Computed values

Q: What does DFT-r2SCAN give for InAlSe3 (space group R3c)?
A: The volume per atom is 23.0 Å³ per atom.

Q: What does DFT-HSE06 give for tetragonal Rh3YZr2 (space group P4/mmm, No. 123)?
A: The volume per atom is 18.5 Å³ per atom.

Experimentally, Li2S3Sn (C2/c) has a volume of 18.06 Å³/atom (296 K, diffraction).
Q: What does PET-MAD-S 1.6 (machine-learned potential) give for orthorhombic Li2S3Sn (space group Imm2, No. 44)?
A: The volume per atom is 22.1 Å³ per atom.

In experiments on unstrained CrPt3 (Pm-3m), the volume is 14.52 Å³/atom (diffraction).
Q: What does LAK give for L12 CrPt3 (space group Pm-3m) (-1.5% biaxial strain in the (001) plane)?
A: The volume per atom is 15.2 Å³ per atom.

Q: What does DFT-r2SCAN give for orthorhombic Ba3H4N4Sr (space group Imm2, No. 44)?
A: The volume per atom is 17.5 Å³ per atom.

Task: estimate the DFT-r2SCAN result for MgZrIrTl (space group F-43m).
Answer: volume per atom 18.3 Å³ per atom

Task: estimate the DFT-HSE06 result for trigonal HgPbS2 (space group P3m1, No. 156).
Answer: volume per atom 30.5 Å³ per atom

Task: estimate the HISS+SOC result for rhombohedral Hg2S3Se2Zn3 (space group R3m, No. 160).
Answer: volume per atom 22.9 Å³ per atom

Task: estimate the DFT-HSE06 result for trigonal Al3AsGaSb3 (space group P3m1, No. 156) (+2.4% [0001] uniaxial strain).
Answer: volume per atom 28.2 Å³ per atom

Q: What does DFT-r2SCAN give for cubic CIn2NTi6 (space group Fm-3m, No. 225)?
A: The volume per atom is 14.9 Å³ per atom.

Q: What does PET-OMAD-S (machine-learned potential) give for orthorhombic AgRhRu2 (space group Pmmm, No. 47)?
A: The volume per atom is 14.2 Å³ per atom.

Task: estimate the PBEsol+D3(BJ) result for cubic BaNaSb (space group F-43m, No. 216).
Answer: volume per atom 38.0 Å³ per atom

Q: What does PET-OMat-S (machine-learned potential) give for Ag2B2S3Se (space group C2)?
A: The volume per atom is 17.0 Å³ per atom.

Task: estimate the HSE03 result for orthorhombic ordered Rb0.5Cs0.5O3 (space group Cmmm, No. 65).
Answer: volume per atom 20.7 Å³ per atom

In experiments on Na2O (Fm-3m), the volume is 14.25 Å³/atom (diffraction).
Q: What does PET-MAD-S 1.6+D3(BJ) (machine-learned potential) give for antifluorite Na2O?
A: The volume per atom is 13.4 Å³ per atom.

Task: estimate the DFT-PBEsol result for orthorhombic Bi2MgSr2 (space group Cmc21, No. 36).
Answer: volume per atom 34.6 Å³ per atom

Q: What does SevenNet-l3i5 (machine-learned potential) give for tetragonal BaCoNiP2 (space group I-4m2, No. 119)?
A: The volume per atom is 18.3 Å³ per atom.

Experiment gives unstrained Ge2Hf (Cmcm) a volume of 18.03 Å³/atom (diffraction).
Q: What does DFT-PBEsol give for C49 Ge2Hf (+2% [001] uniaxial strain)?
A: The volume per atom is 17.5 Å³ per atom.

Task: estimate the DFT-r2SCAN result for TiAuGa (space group F-43m) (-3.6% biaxial strain in the (001) plane).
Answer: volume per atom 18.0 Å³ per atom

In experiments on Cu2ZnZr (Fm-3m), the volume is 14.75 Å³/atom (diffraction).
Q: What does mBEEF give for cubic Cu2ZnZr (space group Fm-3m, No. 225)?
A: The volume per atom is 14.6 Å³ per atom.

Q: What does PET-OMAD-S+D3(BJ) (machine-learned potential) give for MgZn3S3Te (space group P3m1)?
A: The volume per atom is 21.3 Å³ per atom.

Task: estimate the DFT (LDA) result for tetragonal S2TeZn3 (space group I-4m2, No. 119).
Answer: volume per atom 21.0 Å³ per atom

Task: estimate the SevenNet-0 (machine-learned potential) result for monoclinic Ba2O6P2Sr (space group C2/m, No. 12).
Answer: volume per atom 17.4 Å³ per atom

Q: What does MACE-MPA-0+D3(BJ) (machine-learned potential) give for monoclinic AsBi3P2 (space group Cm, No. 8)?
A: The volume per atom is 26.6 Å³ per atom.